{"formula": "La4BiS7", "sg": "P-4m2", "case": "at 2 GPa", "xc": "DFT (PBEsol)", "volume [A^3/atom]": 22.5}
{"formula": "InAlW2O8", "sg": "P-3m1", "xc": "hybrid DFT (HSE06)", "volume [A^3/atom]": 17.0}
{"formula": "tetragonal ScHfPb", "sg": "P4/nmm, tetragonal", "xc": "PET-MAD-S 1.6 (machine-learned potential)", "volume [A^3/atom]": 24.0}
{"formula": "Pd3Al", "sg": "Fm-3m", "xc": "DFT (r2SCAN)", "volume [A^3/atom]": 14.6}
{"formula": "cubic iridium dioxide (IrO₂)", "sg": "Pa-3, cubic", "case": "+1.5% (001) biaxial strain", "xc": "DFT (PBEsol)", "volume [A^3/atom]": 9.8, "expt.": "unstrained IrO2 (P42/mnm): volume 10.68 Å³/atom (diffraction)"}
{"formula": "monoclinic Na₂Li₂TiS₂O₂", "sg": "C2/m, monoclinic", "xc": "MACE-MPA-0 (machine-learned potential)", "volume [A^3/atom]": 14.2}
{"formula": "FrLiHgSe2", "sg": "I-4m2", "xc": "hybrid DFT (HSE06)", "volume [A^3/atom]": 29.6}
{"formula": "SrPbCu4O6", "sg": "C2/m", "case": "-4.5% uniaxial strain along [100]", "xc": "DFT (PBEsol)", "volume [A^3/atom]": 13.1}